## HfNb5N6 (P-6m2)
PET-OMat-S (machine-learned potential) results
formation enthalpy: -1.18 eV per atom

## orthorhombic Hf₂ZrNbN₄ (Pmm2)
MACE-MPA-0 (machine-learned potential) results
formation enthalpy: -1.61 eV per atom

## orthorhombic AuSn (Pnma)
r2SCAN results
remark: doubtful: it includes the strain energy of another functional's geometry
formation enthalpy: -0.10 eV per atom
measured: AuSn (P63/mmc): formation enthalpy = -30.5 kJ/mol (at 273 K, by metal solution calorimetry)

## calcium diiodide, atomically thin sheet
PBEsol results
formation enthalpy: -1.82 eV per atom

## SnSiO4 (R-3m)
WC results
remark: doubtful: it includes the strain energy of another functional's geometry
formation enthalpy: -1.98 eV per atom

## ZnTe (F-43m)
r2SCAN results
formation enthalpy: -0.57 eV per atom
measured: formation enthalpy = -117.6 kJ/mol

## monoclinic Zr₂V₂WRe (C2/m)
PET-OMAD-S (machine-learned potential) results
formation enthalpy: -0.21 eV per atom

## LiMnIrO4 (Imma)
PBE+U results
formation enthalpy: -1.74 eV per atom

## tetragonal LuYAl₂O₆ (P4/mmm)
PBE results
remark: doubtful: it includes the strain energy of another functional's geometry
formation enthalpy: -3.12 eV per atom

## B2 RuGa (Pm-3m)
PET-OMat-S (machine-learned potential) results
formation enthalpy: -0.25 eV per atom
measured: formation enthalpy = -0.367 eV per atom (give or take 0.024, by direct synthesis calorimetry)

## tetragonal Ti₂PtCu (P4/mmm)
SCAN results
remark: doubtful: it includes the strain energy of another functional's geometry
formation enthalpy: -0.63 eV per atom

## orthorhombic Ba₂InSbTe₅ (Cmc2₁)
PBEsol results
formation enthalpy: -0.93 eV per atom

## monoclinic ordered MoSe₁.₇₅Te₀.₂₅ (Cm)
optB88-vdW results
formation enthalpy: -0.51 eV per atom

## orthorhombic Pd₃Sn (Pmmn)
LDA results
remark: doubtful: it includes the strain energy of another functional's geometry
formation enthalpy: -0.51 eV per atom

## triclinic GST225 (P-1), P-1 order with 61% unlike pairs
r2SCAN+rVV10 results
remark: doubtful: it includes the strain energy of another functional's geometry
formation enthalpy: -0.04 eV per atom
measured: Ge2Sb2Te5 (layered tetradymite-like, P-3m1): formation enthalpy = -96.16 kJ/mol (298 K, silver-saturated, extrapolated from 455-505 K, EMF of galvanic cells)

## orthorhombic NaLaZr₂O₆ (Pmma), Pmma order with 67% unlike pairs
r2SCAN results
formation enthalpy: -3.52 eV per atom

## tetragonal In₂NP (P-4m2)
PBE+D3(BJ) results
remark: doubtful: it includes the strain energy of another functional's geometry
formation enthalpy: 0.06 eV per atom

## hexagonal WVSe₄ (P-6m2)
LAK results
remark: doubtful: it includes the strain energy of another functional's geometry
formation enthalpy: -0.58 eV per atom

## Si4Ge3Sn (Pmm2)
LAK results
formation enthalpy: 0.08 eV per atom

## hexagonal LaRhSn (P-62m)
PET-OMat-S (machine-learned potential) results
formation enthalpy: -0.89 eV per atom

## AgHgS (Cmcm)
PBEsol results
formation enthalpy: 0.04 eV per atom

## tetragonal Ag₉InSnSb (P4mm)
MACE-MPA-0 (machine-learned potential) results
formation enthalpy: -0.01 eV per atom

## CaLiO2 (P4/mmm)
PBEsol results
formation enthalpy: -2.03 eV per atom

## InSbSeTe₂, atomically thin sheet
LAK results
formation enthalpy: -0.25 eV per atom